Computed values

delafossite AgAlO2 in R-3m by HSE06 => computed largest gap near E_F 2.879 eV, computed occupied-unoccupied gap 2.879 eV [experiment: band gap 3.2 eV (3-layer polytype, powder, diffuse reflectance)]
V3Rh5 in Amm2, neutral vanadium on the Rh site (site 3 of 3), 32-atom supercell by r2SCAN => average displacement of first-nearest-neighbor atoms away from the defect site 0.005 angstrom, maximum host-atom displacement Δr_max 0.110 angstrom
BeZn3Se2S2 in Cmm2 by OFR2 => formation energy -0.85 eV atom⁻¹
CaTaIr(101) slab in P4/nmm, film thickness 7.5 Å by r2SCAN => computed band gap 0.00 eV
Hf2Zr2SnS10 in C2/m, two-dimensional crystal, 2L by r2SCAN+D3(BJ) => EA 5.56 eV
zircon ScVO4, Li_V, 1/8 substitution by PBEsol => total spin magnetic moment of the cell 4 μB, largest local spin magnetic moment μ_spin 0.724 μB
Zr2Ir(101) slab in I4/mcm, film thickness 4.3 Å by r2SCAN => vacuum work function 3.64 eV
K2AuIBr4 in C2/m by r2SCAN (remark: doubtful) => hole effective mass (harmonic mean over directions) 0.227 m_0
In3Bi3Se3S5 in P1 by r2SCAN => formation energy -0.47 eV atom⁻¹
ordered Sc1.5In0.5HfN3 in Pm, Sc_Hf[0] (site 1 of 2), 24-atom host supercell, chemical potentials taken from the elemental phases by HSE06 (remark: doubtful: it includes the strain energy of another functional's geometry) => ΔE_f -0.80 eV
Pt2BiSb in P-6m2, V_Bi[0], 32-atom supercell by PBEsol => electronic density of states near the Fermi level (within about 0.4 eV) 0.506 states/eV per atom
Ru3RhAl4 in P4/mmm by MACE-MPA-0 (machine-learned potential) => VRH shear modulus G 124.8 GPa, Hill Young's modulus E_H 308.7 GPa, elastic constant C11 368.9 GPa, elastic constant C12 110.3 GPa, elastic constant C13 104.5 GPa, elastic constant C33 383.1 GPa
Mg2FeCo3 in R-3m, V_Fe[0], 24-atom host supercell, chemical potentials taken from the elemental phases by PET-OMat-S (machine-learned potential) => ΔE_f 1.07 eV
Fe3Pt4Ni4 in Immm by r2SCAN => formation energy -0.22 eV atom⁻¹
ordered Hf0.2Zr0.6Ti0.2N in I4mm, O_N (next to 1 Hf, 1 Ti and 4 Zr), x_O = 20% by PBEsol => electronic density of states near the Fermi level (within about 0.4 eV) 0.375 states/eV per atom
Cs2NaFeBr6 in I4/mmm, Ba_Cs, 1/6 substitution by r2SCAN50 (remark: not the ground state) => total spin magnetic moment of the cell 14 μB, largest local spin magnetic moment μ_spin 4.273 μB
NbMoS2Se2 in Cm, sheet, 2 layers by rev-vdW-DF2 => electronic density of states near the Fermi level (within about 0.2 eV) 0.574 states/eV per atom
Zr4Ta2Si3C2 in C2 by BEEF-vdW => average volume per atom 17.0 A^3/atom
TlInAs2P4Se12 in P1 by r2SCAN => formation energy -0.19 eV atom⁻¹
Li3LaAt6 in C2, neutral At vacancy (site 3 of 3), 30-atom cell by r2SCAN+D4 => total spin magnetic moment of the cell 1 μB, largest local spin magnetic moment μ_spin 0.314 μB
Sr6RhGa2 in P31m, V_Sr[0] (11-fold site), 27-atom supercell by r2SCAN => electronic density of states near the Fermi level (within about 0.4 eV) 0.675 states/eV per atom
YSeF in P63/mmc, Te_Se, 1/18 substitution by optB88-vdW => computed largest gap near E_F 1.809 eV, computed occupied-unoccupied gap 1.809 eV
CrAl(110) slab in Imma, film thickness 8.6 Å by TASK (remark: doubtful) => electronic density of states near the Fermi level (within about 0.2 eV) 0.504 states/eV per atom, electron spin polarization in an energy window around E_F 20.84 %, largest local spin magnetic moment μ_spin 3.930 μB
CdSiSbAs in I212121 by HSE06 => average distance between Sb and its 4 nearest neighbours 2.670 angstrom
ordered Tl2S0.5Se0.5 in C2/m by PBEsol => average volume per atom 30.0 A^3/atom
Y2PdGa7 in P4mm, V_Y[0] (next to 16 Ga), 30-atom supercell by r2SCAN+D3(BJ)-ATM => electronic density of states near the Fermi level (within about 0.4 eV) 0.300 states/eV per atom
HfZrSeSTe2 in C2/m by LDA => electronic density of states near the Fermi level (within about 0.4 eV) 0.289 states/eV per atom
CaPtGa(11-20) slab in P-6m2, film thickness 6.4 Å by HSE06 => electronic density of states near the Fermi level (within about 0.2 eV) 0.470 states/eV per atom
In4PSb3 in R3m by r2SCAN => unit cell dimension a 4.523 angstrom, c lattice constant 44.38 angstrom, crystal density 5.420 g/cm³, ⟨d_NN⟩ 2.729 angstrom, shortest interatomic contact 2.565 angstrom
WNi7 in P-6m2, Pd_Ni (site 3 of 3), 1/21 substitution by PET-OMat-S (machine-learned potential) => ΔE_sub 0.23 eV
ordered Sn0.5Si0.5O2 in I41md by SevenNet-l3i5 (machine-learned potential) (remark: doubtful: the cell and its end members may not have kept one structure) => E_mix (ref. SiO2 and SnO2, both P42/mnm) 134.3 meV per atom
Sr5Si2As in I4/mcm, As_i[0], 32-atom supercell by HSE06 => electronic density of states near the Fermi level (within about 0.4 eV) 0.172 states/eV per atom